Compound, Symmetry, Theory, V/N [Å3/atom], lab value
C15 Rh2Y, -, BLYP, 19, volume = 17.56 Å³/atom (diffraction)
Bi2Mo3O12, P21/c, vdW-DF3-opt2, 14, volume = 13.99 Å³/atom (diffraction)